First-principles data

When SbSe [#164] is calculated with sX-LDA, the volume is 26 Å³ per atom.
When AgCuAl₂ [#25] is calculated with GGA-PBEsol, the volume is 15 Å³ per atom.
We ran BEEF-vdW on La₂Pd₂GeAs [#187] (at 4 GPa) and found that its volume is 22 Å³ per atom.
When MoRu [#187] is calculated with HSE, the volume is 14 Å³ per atom.
When Ba₃SrTa₂O₉ [#164] (-1.2% biaxial strain in the (10-10) plane) is calculated with HSE, the volume is 15 Å³ per atom. Measurements on unstrained Ba3SrTa2O9 (P63/mmc) find a volume of 16.34 Å³/atom (diffraction).
We ran r2SCAN-L on Al₃GaP₂As₂ [#38] (+1.6% uniaxial strain along [100]) and found that its volume is 22 Å³ per atom.
We ran mBEEF on cubic titanium trialuminide and found that its volume is 15 Å³ per atom.
We ran optB88-vdW on ordered YIn₁.₅Al₁.₅ [#47] and found that its volume is 22 Å³ per atom.
When KBaYWO₆ [#216] is calculated with HSE, the volume is 14 Å³ per atom.
We ran r2SCAN+rVV10 on NaAg₃ZrS₄ [#215] and found that its volume is 25 Å³ per atom.
We ran BEEF-vdW on YPdZn₂Al [#44] and found that its volume is 19 Å³ per atom.
When Ta₂Mo₂C₃ [#160] is calculated with HSE, the volume is 12 Å³ per atom.
When beta-cobalt(II) pyroarsenate (at 10 GPa) is calculated with HSE, the volume is 11 Å³ per atom. When Co2As2O7 (P-1) at ambient pressure is measured, the volume is 11.81 Å³/atom (295 K, diffraction).
When Cd₃S₂Se [#71] is calculated with PET-OMAD-S (machine-learned potential), the volume is 21 Å³ per atom.
When V₆AlSn [#200] is calculated with r²SCAN, the volume is 14 Å³ per atom.
When BaPdSn₃ [#42] is calculated with rev-vdW-DF2, the volume is 29 Å³ per atom.